Calculated properties

GFN1-xTB (tight binding) gives W (+1.5% uniaxial strain along [110]) an energy relative to the unstrained cell of 4.349 meV/atom and a uniaxial stress, positive in tension of 5.178 GPa.

DFT-HSE06 predicts that cubic B1 N1 (space group F-43m) (+1% biaxial strain in the (111) plane, other dimensions held) has a calculated smallest direct gap of 10.42 eV. Measurements on B1 N1 (hexagonal (layered), P63/mmc) find a smallest direct gap of 6.42 eV (film, 300 K, photocurrent excitation spectroscopy).